Computed values

compound	symmetry	measured	theory	atomic volume [Å³ per atom]
TiTa3NbC5	Imm2, #44	-	DFT-PBE	11
silver carbonate	P2_1/m, #11	volume = 12.57 Å³/atom (diffraction)	DFT-r2SCAN	13
NaLi3Ta4O12	R32, #155	-	DFT-r2SCAN	11
TaWMo2	Cmm2	-	DFT-r2SCAN	16
Hf3P2	Pnma	volume = 17.84 Å³/atom (293 K, diffraction)	DFT-PBEsol	17
TiRuGe2O8	Imm2	-	SevenNet-0 (machine-learned potential)	10
Zr2CN	C2/m, #12	-	MACE-MPA-0 (machine-learned potential)	13
W2HfMoSe8	P1, #1	-	r2SCAN+D3(BJ)	21
Sb3GaS4Te2	Cm, #8	-	rev-vdW-DF2	26
MgSn2PbO4	I4mm, #107	-	PBE+D3(BJ)	18
NbSe2	P63/mmc	volume = 21.44 Å³/atom (diffraction)	r2SCAN+rVV10	22
CeNi2SiGe	I4mm, #107	-	DFT-PBE	16
PtPdSe3Te	P2_1, #4	-	rev-vdW-DF2	23
TaNbO5	Amm2, #38	-	DFT-PBE	14
NaGeNO	Pca2_1, #29	-	DFT-PBEsol	13
Cu2CdSnTe2S2	Fmm2, #42	-	r2SCAN+rVV10	25
Sn2GeC	P-4m2	-	DFT-PBE	23
Cd3SSeTe	P3m1, #156	-	PET-OMat-S+D3(BJ) (machine-learned potential)	29
HfIr3	Pm-3m, #221	volume = 15.23 Å³/atom (diffraction)	DFT-PBEsol	15
indium monoselenide	P-1, #2	-	r2SCAN+D4	27
CsBaI3	Pnma	-	DFT-PBEsol	48
NbCo2	I4_1/amd, #141	NbCo2 (Fd-3m): volume = 12.95 Å³/atom (diffraction)	MACE-MPA-0 (machine-learned potential)	13
Ga2NAs	C2/m, #12	-	PET-MAD-S 1.6 (machine-learned potential)	17
PdPt3Al3Ge	P1	-	MACE-MPA-0 (machine-learned potential)	15